{"compound": "SnLi4SiS6", "space_group": "P1, #1", "system": "under uniaxial strain of +3% in the [100] direction", "method": "PBEsol", "strong-absorption onset (α = 10 μm⁻¹) [eV]": 2.656, "power reflection coefficient at 589 nm [%]": 19.76, "refractive index at a wavelength of 589 nm": 2.600, "extinction coefficient k at 589 nm": 0.000, "refractive index at a wavelength of 193 nm": 2.218, "extinction coefficient k at 193 nm": 1.488}
{"compound": "Cs2AlGaC4O12", "space_group": "P-1", "system": "+2% uniaxial strain along [100]", "method": "rMGGAC", "strong-absorption onset (α = 10 μm⁻¹) [eV]": 6.317, "power reflection coefficient at 589 nm [%]": 5.768, "refractive index at a wavelength of 589 nm": 1.632, "extinction coefficient k at 589 nm": 0.000, "refractive index at a wavelength of 193 nm": 1.982, "extinction coefficient k at 193 nm": 0.185}
{"compound": "GeTiO3", "space_group": "P4mm, #99", "method": "HSE06", "strong-absorption onset (α = 10 μm⁻¹) [eV]": 4.266, "power reflection coefficient at 589 nm [%]": 14.88, "refractive index at a wavelength of 589 nm": 2.256, "extinction coefficient k at 589 nm": 0.000, "refractive index at a wavelength of 193 nm": 2.873, "extinction coefficient k at 193 nm": 0.961}
{"compound": "K2MgSiTeSe3", "space_group": "Cm, #8", "method": "r²SCAN", "strong-absorption onset (α = 10 μm⁻¹) [eV]": 3.599, "power reflection coefficient at 589 nm [%]": 16.87, "refractive index at a wavelength of 589 nm": 2.394, "extinction coefficient k at 589 nm": 0.000, "refractive index at a wavelength of 193 nm": 2.220, "extinction coefficient k at 193 nm": 1.821}
{"compound": "wolframite-type TaGaO4", "method": "RS-DDH", "strong-absorption onset (α = 10 μm⁻¹) [eV]": 5.993, "power reflection coefficient at 589 nm [%]": 12.36, "refractive index at a wavelength of 589 nm": 2.084, "extinction coefficient k at 589 nm": 0.000, "refractive index at a wavelength of 193 nm": 3.019, "extinction coefficient k at 193 nm": 0.445}
{"compound": "MgTe", "space_group": "F-43m", "system": "-1.5% uniaxial strain along [111]", "method": "revPBE0", "strong-absorption onset (α = 10 μm⁻¹) [eV]": 4.937, "power reflection coefficient at 589 nm [%]": 14.69, "refractive index at a wavelength of 589 nm": 2.243, "extinction coefficient k at 589 nm": 0.000, "refractive index at a wavelength of 193 nm": 2.233, "extinction coefficient k at 193 nm": 2.565}
{"compound": "InGa2ScN4", "space_group": "Pmm2, #25", "method": "PBE0", "strong-absorption onset (α = 10 μm⁻¹) [eV]": 4.080, "power reflection coefficient at 589 nm [%]": 16.25, "refractive index at a wavelength of 589 nm": 2.350, "extinction coefficient k at 589 nm": 0.000, "refractive index at a wavelength of 193 nm": 3.199, "extinction coefficient k at 193 nm": 0.956}
{"compound": "Li2BaSiO4", "space_group": "I-42m", "system": "+2% biaxial strain in the (100) plane", "method": "B3PW91", "strong-absorption onset (α = 10 μm⁻¹) [eV]": 7.808, "power reflection coefficient at 589 nm [%]": 6.515, "refractive index at a wavelength of 589 nm": 1.685, "extinction coefficient k at 589 nm": 0.000, "refractive index at a wavelength of 193 nm": 1.902, "extinction coefficient k at 193 nm": 0.000}
{"compound": "Sc3YO6", "space_group": "R-3, #148", "method": "LDA", "strong-absorption onset (α = 10 μm⁻¹) [eV]": 4.353, "power reflection coefficient at 589 nm [%]": 14.38, "refractive index at a wavelength of 589 nm": 2.221, "extinction coefficient k at 589 nm": 0.000, "refractive index at a wavelength of 193 nm": 2.302, "extinction coefficient k at 193 nm": 1.013}
{"compound": "cubic spinel Ge3N4", "system": "under biaxial strain of -0.8% in the (110) plane", "method": "PBEsol", "strong-absorption onset (α = 10 μm⁻¹) [eV]": 3.859, "power reflection coefficient at 589 nm [%]": 21.91, "refractive index at a wavelength of 589 nm": 2.760, "extinction coefficient k at 589 nm": 0.003, "refractive index at a wavelength of 193 nm": 3.299, "extinction coefficient k at 193 nm": 1.358, "lab value": "unstrained Ge3N4 (Fd-3m): refractive index 2.4 (Brillouin scattering combined with laser ultrasonics)"}
{"compound": "TiZrSr2O6", "space_group": "P4/mmm, #123", "system": "fixed Ba2ZrTiO6 cell", "method": "PBEsol", "strong-absorption onset (α = 10 μm⁻¹) [eV]": 3.016, "power reflection coefficient at 589 nm [%]": 19.46, "refractive index at a wavelength of 589 nm": 2.579, "extinction coefficient k at 589 nm": 0.010, "refractive index at a wavelength of 193 nm": 2.171, "extinction coefficient k at 193 nm": 1.395}
{"compound": "AgAlO2", "space_group": "Pna21", "system": "-0.5% biaxial strain in the (001) plane", "method": "r²SCAN", "strong-absorption onset (α = 10 μm⁻¹) [eV]": 4.132, "power reflection coefficient at 589 nm [%]": 11.44, "refractive index at a wavelength of 589 nm": 2.015, "extinction coefficient k at 589 nm": 0.102, "refractive index at a wavelength of 193 nm": 2.084, "extinction coefficient k at 193 nm": 0.547}
{"compound": "Sc2S3", "space_group": "Fddd", "method": "HSE06", "strong-absorption onset (α = 10 μm⁻¹) [eV]": 3.100, "power reflection coefficient at 589 nm [%]": 23.38, "refractive index at a wavelength of 589 nm": 2.873, "extinction coefficient k at 589 nm": 0.000, "refractive index at a wavelength of 193 nm": 2.131, "extinction coefficient k at 193 nm": 1.745}
{"compound": "YAgF4", "space_group": "P4/mmm, #123", "system": "fixed AgSbF4 cell", "method": "r²SCAN", "strong-absorption onset (α = 10 μm⁻¹) [eV]": 6.165, "power reflection coefficient at 589 nm [%]": 5.316, "refractive index at a wavelength of 589 nm": 1.599, "extinction coefficient k at 589 nm": 0.000, "refractive index at a wavelength of 193 nm": 1.799, "extinction coefficient k at 193 nm": 0.257}
{"compound": "NiKO6I", "space_group": "P312, #149", "system": "+2.4% [0001] uniaxial strain, lateral dimensions fixed", "method": "HSE06", "strong-absorption onset (α = 10 μm⁻¹) [eV]": 3.287, "power reflection coefficient at 589 nm [%]": 12.90, "refractive index at a wavelength of 589 nm": 2.121, "extinction coefficient k at 589 nm": 0.000, "refractive index at a wavelength of 193 nm": 1.492, "extinction coefficient k at 193 nm": 1.101}
{"compound": "LuScTa2N4O2", "space_group": "Fmm2", "method": "HSE06", "strong-absorption onset (α = 10 μm⁻¹) [eV]": 2.922, "power reflection coefficient at 589 nm [%]": 27.00, "refractive index at a wavelength of 589 nm": 3.163, "extinction coefficient k at 589 nm": 0.001, "refractive index at a wavelength of 193 nm": 2.234, "extinction coefficient k at 193 nm": 1.812}
{"compound": "NbLa2KO6", "space_group": "R3, #146", "method": "r²SCAN", "strong-absorption onset (α = 10 μm⁻¹) [eV]": 4.500, "power reflection coefficient at 589 nm [%]": 12.78, "refractive index at a wavelength of 589 nm": 2.113, "extinction coefficient k at 589 nm": 0.000, "refractive index at a wavelength of 193 nm": 2.261, "extinction coefficient k at 193 nm": 0.993}
{"compound": "Ag4C4N4Te3S", "space_group": "Pm, #6", "system": "under biaxial strain of +1.5% in the (001) plane", "method": "r²SCAN", "strong-absorption onset (α = 10 μm⁻¹) [eV]": 3.063, "power reflection coefficient at 589 nm [%]": 16.83, "refractive index at a wavelength of 589 nm": 2.391, "refractive index at a wavelength of 193 nm": 1.741, "extinction coefficient k at 193 nm": 0.958}
{"compound": "PbTe", "space_group": "P6_3/mmc, #194", "system": "under uniaxial strain of +1% in the [0001] direction", "method": "r²SCAN", "strong-absorption onset (α = 10 μm⁻¹) [eV]": 1.766, "power reflection coefficient at 589 nm [%]": 58.98, "refractive index at a wavelength of 589 nm": 6.227, "extinction coefficient k at 589 nm": 2.915, "refractive index at a wavelength of 193 nm": 0.590, "extinction coefficient k at 193 nm": 1.978, "lab value": "unstrained PbTe (Fm-3m): refractive index 5.76 (at 8266 nm)"}
{"compound": "WMg2O5", "space_group": "Cmcm, #63", "method": "r²SCAN", "strong-absorption onset (α = 10 μm⁻¹) [eV]": 3.906, "power reflection coefficient at 589 nm [%]": 13.79, "refractive index at a wavelength of 589 nm": 2.182, "extinction coefficient k at 589 nm": 0.000, "refractive index at a wavelength of 193 nm": 1.447, "extinction coefficient k at 193 nm": 0.794}
{"compound": "double perovskite RuLa2LiO6", "system": "under biaxial strain of -2.4% in the (001) plane", "method": "HSE06", "strong-absorption onset (α = 10 μm⁻¹) [eV]": 3.545, "power reflection coefficient at 589 nm [%]": 17.03, "refractive index at a wavelength of 589 nm": 2.405, "extinction coefficient k at 589 nm": 0.000, "refractive index at a wavelength of 193 nm": 2.792, "extinction coefficient k at 193 nm": 0.416}
{"compound": "AlKSiO4", "space_group": "I-4, #82", "method": "mBJ", "strong-absorption onset (α = 10 μm⁻¹) [eV]": 9.491, "power reflection coefficient at 589 nm [%]": 2.900, "refractive index at a wavelength of 589 nm": 1.411, "extinction coefficient k at 589 nm": 0.000, "refractive index at a wavelength of 193 nm": 1.485, "extinction coefficient k at 193 nm": 0.000, "lab value": "AlKSiO4 (kalsilite, P63): refractive index 1.542 (at 589 nm)"}
{"compound": "FeCaAs2O6", "space_group": "R3, #146", "method": "CAM-B3LYP", "strong-absorption onset (α = 10 μm⁻¹) [eV]": 4.463, "power reflection coefficient at 589 nm [%]": 10.09, "refractive index at a wavelength of 589 nm": 1.931, "extinction coefficient k at 589 nm": 0.000, "refractive index at a wavelength of 193 nm": 1.638, "extinction coefficient k at 193 nm": 0.361}
{"compound": "SnZrHfS3Se3", "space_group": "Cm, #8", "system": "fixed HfZrTiS3Se3 cell", "method": "rev-vdW-DF2", "strong-absorption onset (α = 10 μm⁻¹) [eV]": 1.264, "power reflection coefficient at 589 nm [%]": 41.20, "refractive index at a wavelength of 589 nm": 3.674, "refractive index at a wavelength of 193 nm": 1.811, "extinction coefficient k at 193 nm": 2.397}
{"compound": "PtSn2HfS8", "space_group": "P3m1, #156", "system": "(0001) in-plane biaxial strain of +3.6%, no out-of-plane cell relaxation", "method": "HSE06", "strong-absorption onset (α = 10 μm⁻¹) [eV]": 2.149, "power reflection coefficient at 589 nm [%]": 30.86, "refractive index at a wavelength of 589 nm": 3.448, "extinction coefficient k at 589 nm": 0.404, "refractive index at a wavelength of 193 nm": 2.445, "extinction coefficient k at 193 nm": 1.841}
{"compound": "ZnGeO3", "space_group": "Pnma", "method": "HSE06", "strong-absorption onset (α = 10 μm⁻¹) [eV]": 5.075, "power reflection coefficient at 589 nm [%]": 10.79, "refractive index at a wavelength of 589 nm": 1.978, "extinction coefficient k at 589 nm": 0.000, "refractive index at a wavelength of 193 nm": 2.229, "extinction coefficient k at 193 nm": 0.312}
{"compound": "HfSi3C4", "space_group": "Amm2, #38", "system": "ordered Amm2 structure", "method": "PBEsol", "strong-absorption onset (α = 10 μm⁻¹) [eV]": 2.550, "power reflection coefficient at 589 nm [%]": 32.92, "refractive index at a wavelength of 589 nm": 3.681, "extinction coefficient k at 589 nm": 0.198, "refractive index at a wavelength of 193 nm": 2.441, "extinction coefficient k at 193 nm": 2.318}
{"compound": "Cs4Ge2Cl4IBr3", "space_group": "Amm2, #38", "method": "HSE06", "remark": "doubtful: the k-mesh, or the interpolation on it, may be too coarse", "strong-absorption onset (α = 10 μm⁻¹) [eV]": 2.586, "power reflection coefficient at 589 nm [%]": 14.05, "refractive index at a wavelength of 589 nm": 2.199, "extinction coefficient k at 589 nm": 0.000}
{"compound": "orthorhombic perovskite ScYO3", "system": "under uniaxial strain of -3% in the [001] direction", "method": "GW (G0W0@r2SCAN)", "strong-absorption onset (α = 10 μm⁻¹) [eV]": 7.166, "power reflection coefficient at 589 nm [%]": 10.69, "refractive index at a wavelength of 589 nm": 1.971, "extinction coefficient k at 589 nm": 0.000, "refractive index at a wavelength of 193 nm": 2.406, "extinction coefficient k at 193 nm": 0.000}
{"compound": "NbScF8", "space_group": "Amm2, #38", "method": "TASK", "strong-absorption onset (α = 10 μm⁻¹) [eV]": 6.425, "power reflection coefficient at 589 nm [%]": 5.216, "refractive index at a wavelength of 589 nm": 1.592, "extinction coefficient k at 589 nm": 0.000, "refractive index at a wavelength of 193 nm": 2.006, "extinction coefficient k at 193 nm": 0.146}
{"compound": "HgInAsSe", "space_group": "R3m", "system": "+3.38% shear strain between [1-100] and [11-20]", "method": "HLE16", "remark": "doubtful: so small a gap may close between the k-points", "strong-absorption onset (α = 10 μm⁻¹) [eV]": 1.685, "power reflection coefficient at 589 nm [%]": 31.48, "refractive index at a wavelength of 589 nm": 3.368, "extinction coefficient k at 589 nm": 0.764, "refractive index at a wavelength of 193 nm": 1.399, "extinction coefficient k at 193 nm": 1.410}
{"compound": "Cd5Zn3Se4Te4", "space_group": "Cm, #8", "method": "r²SCAN", "strong-absorption onset (α = 10 μm⁻¹) [eV]": 2.722, "power reflection coefficient at 589 nm [%]": 24.03, "refractive index at a wavelength of 589 nm": 2.913, "extinction coefficient k at 589 nm": 0.158, "refractive index at a wavelength of 193 nm": 1.768, "extinction coefficient k at 193 nm": 2.075}